DFT results

At the r2SCAN+rVV10 level, trigonal PbZnTeO6 in P312 shows a calculated band gap Eg of 0.0 eV.
At the r2SCAN+U, scaled to measurement level, trigonal Ca3O2(CN2) in P-3m1 shows a Mn²⁺ emission energy (r2SCAN+U) of 1.89 eV.
At the DFT-r2SCAN level, the InAs(110) slab with 1 extra O and 1 extra Si (model 556518) shows an energy change from the start of -1.09 eV.
According to DFT-r2SCAN, U2SbAs3 in P-4m2 has a ρ_calc of 9.71 g/cm3, a decomposition energy (negative if stable) of 22 meV/atom, an E_coh of 4.51 eV per atom and a N(EF) of 0.36 per eV per atom.
According to DFT-r2SCAN, CuNbF6 in P312 has a net spin moment of 0.0 μB/atom.
At the DD-r2SCANH with spin-orbit coupling level, scheelite-type PbWO4 in I41/a shows a difference between the lowest direct and fundamental band gaps (E_dir − Eg) in DD-r2SCANH of 0.12 eV.
At the VASP (PBEsol) level, GaAs doped with magnesium (10^18.9 cm⁻³) and tellurium (10^18.8 cm⁻³) and annealed at 475 °C following growth at 1000 °C in 10^−1 bar of hydrogen with anion share 0.65 shows a log10 of the free hole concentration p in cm⁻³ of 18.21, an acceptor depth of 0.0202 eV, a base-10 logarithm of the compensating charge per cubic centimeter of 18.78 and a supersaturation in energy terms of -0.179 eV.
According to r2SCAN+D4, HfNBr in Pmmn has an average volume per atom of 21 Å^3/atom. In experiments on HfNBr (Pmmn), the volume is 21.12 Å³/atom (diffraction).
According to DFT-PBE, tetragonal CaMo2P2 in I4/mmm has a calculated band gap Eg of 0.0 eV.
At the VASP (PBEsol) level, a solid solution of 40 mol% AlSb in GaSb, Cd-doped at a level of 10^17 cm⁻³, after growth at 600 °C with anion share 0.4 shows a log10 of the free hole concentration p in cm⁻³ of 17.61, an acceptor depth of 0.0206 eV, a base-10 logarithm of the compensating charge per cubic centimeter of 13.92 and a supersaturation in energy terms of -0.762 eV.
According to r2SCAN+rVV10, a tetragonal LuAu4(211) slab in I4/m has a surface energy per unit area of 1.6 J/m^2.
According to DFT-r2SCAN, monoclinic NbP2 in C2/m has a ΔHf of -0.8 eV per atom.
At the DFT-HSE06 level, orthorhombic TlAlO2 in Pna21 shows a calculated band gap Eg of 3.6 eV.
According to the study of adsorption in BEEF-vdW (on RPBE's structures), the (100) surface of NpAs in Fm-3m has a BEEF-vdW ensemble spread in ΔE_ads(CO) of 0.13 eV.
At the DFT-r2SCAN level, Mg2CoNi2Si in C2/m shows a largest site-resolved magnetic moment of 1.31 μB, a μ_0M_s of 0.21 T, a Fermi-level spin polarization magnitude of 11 % and an energy of the lowest non-ferromagnetic order relative to the ferromagnetic state of 26.4 meV per magnetic atom.
According to DFT-PBE, the CH2-bridged dimer HO–Si(O)–CH2–Si–NH2 subjected to −1% strain has an energy cost of strain and steric crowding of 1.09 eV per dimer and an ionisation energy of 3.51 eV.